Within r2SCAN, ordered Sn0.375Si0.625 [#215] is found to have an atomic volume of 25.2 Å³/atom.
Y3Sc2InN6 [#6] was studied in PET-MAD-S 1.6+D3(BJ) (machine-learned potential), where its lowest zone-center optical phonon frequency (negative if imaginary) equals 102.5 cm^-1.
Si5C3 [#8] (+1.5% shear deformation between [001] and [010]) was studied in SCAN, where its density of states N(E) averaged over approximately EF ± 0.2 eV equals 0.100 states/eV per atom.
AgNa4Cl5 [#71] (biaxially strained by -4.5% in the (001) plane) was studied in CHGNet 0.3.0 (machine-learned potential), where its atomic volume equals 22.0 Å³/atom.
Mg3Sb2 [#224] was studied in PBEsol, where its formation energy per atom equals -0.24 eV/atom. Experiment gives Mg3Sb2 (P-3m1) a formation enthalpy of -68.1 kcal/mol, or -0.591 eV/atom.
Within GFN1-xTB (tight binding), ordered Ga0.5Al0.5As0.875Sb0.125 [#6] (-3% axial strain in the [001] direction) is found to have an energy relative to the unstrained structure of 5.191 meV atom⁻¹ and a longitudinal stress in uniaxial tension (+) or compression (−) of -2.471 GPa.
Within r2SCAN, TiSi3O8 [#12] is found to have a harmonic mean of the directional hole effective masses of 1.444 m0.
NbWAsP3 [#8] (biaxially strained by +2.4% in the (001) plane) was studied in PET-OMAD-S (machine-learned potential), where its atomic volume equals 16.0 Å³/atom.
YPb2NbO6 [#123] was studied in PBEsol, where its formation energy per atom equals -2.19 eV/atom.
Fe2Co3Ni3 [P-4m2] (+0.5% biaxial strain in the (001) plane) was studied in LDA, where its a equals 3.480 angstrom, its c lattice constant equals 6.765 angstrom, its volumetric mass density equals 9.419 g/cc, its average nearest-neighbor distance equals 2.419 angstrom, its shortest bond length from Co to its first coordination sphere equals 2.418 angstrom and its longest Co–X distance (X = first-shell neighbor) equals 2.460 angstrom.
Within r2SCAN+D3(BJ), ordered W0.5Mo0.5S2 [#187] (+1.5% axial strain in the [0001] direction) is found to have an energy relative to the unstrained structure of 0.463 meV atom⁻¹ and a longitudinal stress in uniaxial tension (+) or compression (−) of 0.719 GPa.
Co3PdB2 [#42] (-3% axial strain in the [001] direction) was studied in RPBE, where its density of states N(E) averaged over approximately EF ± 0.2 eV equals 1.096 states/eV per atom, its spin polarisation in the vicinity of the Fermi level equals -58.04 % and its maximum local spin moment equals 1.082 μ_B.
Within MS2, HfPtS4 [#10] (biaxially strained by -1.5% in the (100) plane) is found to have a me* of 0.44 m0.
TiAl [#187] (biaxially strained by -1% in the (0001) plane) was studied in LAK, where its atomic volume equals 16.7 Å³/atom.
Sr2SnTiO6 [#87] was studied in PBE, where its formation energy per atom equals -2.61 eV/atom.
Within HSE06@PBE, SrMgH4 [#36] is found to have a calculated minimum direct band gap of 4.321 eV.
ilmenite-type MgGeO3 [#148] was studied in SevenNet-l3i5+D3(BJ) (machine-learned potential), where its relative energy E_rel (reference: C2/m structure) equals -109.1 meV atom⁻¹.
Within PBEsol, ordered W0.5Mo0.5 [#65] (uniaxial ε_[001] = +1.5%, ε⊥ = 0) is found to have a density of states N(E) averaged over approximately EF ± 0.2 eV of 0.529 states/eV per atom, a mean Fermi velocity ⟨vF⟩ of 7.939 10⁵ m/s and a longitudinal stress in uniaxial tension (+) or compression (−) of 6.828 GPa.
K2Mn3ZrF12 [#166] was studied in PBE+U, where its net magnetic moment μ equals 0.28 Bohr magnetons per atom.
Within PBEsol, PbSrTi2O6 [#225] is found to have a formation energy per atom of -2.83 eV/atom.
YGaN2 [#26] was studied in PET-OMat-S (machine-learned potential), where its atomic volume equals 14.8 Å³/atom.
SnSi3C4 [P3m1] (+3% biaxial strain in the (0001) plane, other dimensions held) was studied in GFN1-xTB (tight binding), where its energy relative to the unstrained structure equals 31.94 meV atom⁻¹ and its avg. in-plane stress (+ = tension) equals 13.51 GPa.
Within PBEsol, Cu is found to have a second-order elastic constant C44 of 91.67 GPa, a Poisson's ratio (Voigt–Reuss–Hill average) of 0.341, a longitudinal sound velocity vl (polycrystalline) of 5.110 km/s, a speed of sound (shear waves, polycrystal) of 2.511 km/s and a Debye temperature ΘD from the average sound velocity of 373.5 K. Experimentally, it has a C44 of 75.39 GPa (single crystal, 300 K), a Poisson's ratio of 0.35 (fcc), a longitudinal speed of sound of 5010 m/s (298 K, rolled), a transverse speed of sound of 2.27 km/s (298 K) and a Debye temperature of 343 K (fcc).
Within PBEsol, ordered Mg0.5Cd0.5Te0.25Se0.75 [#160] is found to have a formation energy per atom of -0.79 eV/atom.